Task: estimate the r2SCAN+D3 result for MgZn2-type GdRu2.
Answer: lattice constant a 5.238 Å and lattice constant c 8.902 Å
As measured, it has a = 5.276, c = 8.904 Å (MgZn2 type (C14)).

Task: estimate the OFR2 result for rock-salt thorium nitride [Fm-3m, cubic].
Answer: lattice constant a 5.137 Å
In experiments on it, a = 5.16 Å.

Q: What does vdW-DF3-opt2 give for MnGa4 [Im-3m, cubic]?
A: The lattice constant a is 5.568 Å.
In experiments on MnGa4 (Im-3m), a = 5.596 Å (cubic PtHg4 type, 300 K, powder X-ray diffraction).

Task: estimate the RPBE result for CZSiS (Cu2ZnSiS4) [Pmn2_1, orthorhombic].
Answer: lattice constant a 7.471 Å, lattice constant b 6.553 Å and lattice constant c 6.231 Å
As measured, it has a = 7.437, b = 6.4, c = 6.139 Å (296 K, diffraction, on the paper's own axes).

Q: What does PBE give for Cs2AgBiBr6 [Fm-3m]?
A: The lattice constant a is 11.475 Å.
Experimentally, it has a = 11.271 Å (double perovskite).

Task: estimate the PBEsol result for NaCeP2Se6 [P2_1/c, monoclinic].
Answer: lattice constant a 12.133 Å, lattice constant b 7.687 Å, lattice constant c 11.587 Å and cell angle β 112.02 degrees

Q: What does HSE06 give for barium nickel tantalate (Ba3NiTa2O9) [P-3m1, trigonal]?
A: The lattice constant a is 5.754 Å and the lattice constant c is 7.081 Å.
Experimentally, it has a = 5.755, c = 7.075 Å (1:2 ordered hexagonal perovskite).

Q: What does revPBE+D3 give for CsErZnTe3 [Cmcm, orthorhombic]?
A: The lattice constant a is 4.311 Å, the lattice constant b is 16.729 Å and the lattice constant c is 11.441 Å.
As measured, it has a = 4.36, b = 16.706, c = 11.534 Å (153 K, diffraction, on the paper's own axes).

Q: What does r2SCAN+D4 give for B2 HfCo [Pm-3m]?
A: The lattice constant a is 3.163 Å.
In experiments on it, a = 3.164 Å (diffraction).

Task: estimate the revPBE+D3 result for PrNi5 [P6/mmm, hexagonal].
Answer: lattice constant a 4.907 Å and lattice constant c 3.921 Å
Experimentally, it has a = 4.94, c = 3.97 Å (D2d).

Q: What does PBE give for Ba3Sr2Ti5O15 [C2/m]?
A: The lattice constant a is 16.904 Å, the lattice constant c is 6.907 Å and the cell angle β is 105.79 degrees.

Task: estimate the r2SCAN result for GdIn3 [Pm-3m, cubic].
Answer: lattice constant a 4.639 Å
Experiment gives GdIn3 (Pm-3m) a = 4.607 Å (single crystal, 295 K, X-ray diffraction).

Q: What does PBEsol give for In2BP3O12 [P6_3/m, hexagonal]?
A: The lattice constant a is 8.223 Å and the lattice constant c is 7.805 Å.
As measured, In2BP3O12 (P63/m) has a = 8.17, c = 7.737 Å (293 K, diffraction).

Task: estimate the vdW-DF3-opt2 result for LaAuSb2 [P4/nmm, tetragonal].
Answer: lattice constant a 4.467 Å and lattice constant c 10.403 Å
When LaAuSb2 (P4/nmm) is measured, a = 4.436, c = 10.432 Å (diffraction).

Task: estimate the SCAN result for molybdenum (Mo).
Answer: lattice constant a 3.144 Å
Measurements on it find a = 3.15 Å (bcc, 298 K).

Task: estimate the rVV10 result for trilead tetraoxide (Pb3O4) [P4_2/mbc, tetragonal].
Answer: lattice constant a 8.942 Å and lattice constant c 6.810 Å
In experiments on it, a = 8.815, c = 6.565 Å (minium).

Q: What does r2SCAN give for δ-YH2 [Fm-3m]?
A: The lattice constant a is 5.200 Å.
Measurements on YH2 (Fm-3m) find a = 5.205 Å (CaF2 type).

Q: What does r2SCAN+D4 give for Cs2AgVS4 [Fddd]?
A: The lattice constant a is 5.828 Å, the lattice constant b is 14.034 Å and the lattice constant c is 24.207 Å.
When Cs2AgVS4 (Fddd) is measured, a = 5.846, b = 13.943, c = 24.241 Å (on the paper's own axes).

Task: estimate the MS2 result for kyawthuite (bismuth antimonate) [C2/c, monoclinic].
Answer: lattice constant a 12.029 Å, lattice constant b 4.923 Å, lattice constant c 5.505 Å and cell angle β 105.28 degrees
As measured, BiSbO4 (C2/c) has b = 4.878 Å (single crystal, single-crystal XRD, on the paper's own axes).

Task: estimate the AM05 result for A15 V3Sn.
Answer: lattice constant a 4.895 Å
Measurements on V3Sn (Pm-3n) find a = 4.94 Å (cubic).

Q: What does r2SCAN+rVV10 give for C49 zirconium disilicide?
A: The lattice constant a is 3.681 Å, the lattice constant b is 14.812 Å and the lattice constant c is 3.662 Å.
Measurements on it find a = 3.698, b = 14.761, c = 3.665 Å (X-ray powder diffraction, on the paper's own axes).

Q: What does PBE+D3 give for ytterbium dichloride (YbCl2) [Pbca, orthorhombic]?
A: The lattice constant a is 6.616 Å, the lattice constant b is 12.897 Å and the lattice constant c is 6.889 Å.
In the lab, it shows a = 6.7, b = 13.18, c = 6.96 Å (diffraction, on the paper's own axes).

Q: What does r2SCANh give for dithallium oxide (Tl2O) [R-3m, rhombohedral]?
A: The lattice constant a is 3.528 Å and the lattice constant c is 39.317 Å.
Experiment gives it a = 3.516, c = 37.84 Å (diffraction).

Task: estimate the HSE06 result for Sc5Ga3 [P6_3/mcm, hexagonal].
Answer: lattice constant a 8.066 Å and lattice constant c 5.996 Å
In experiments on it, a = 8.067, c = 6.036 Å (Si3Mn5 type).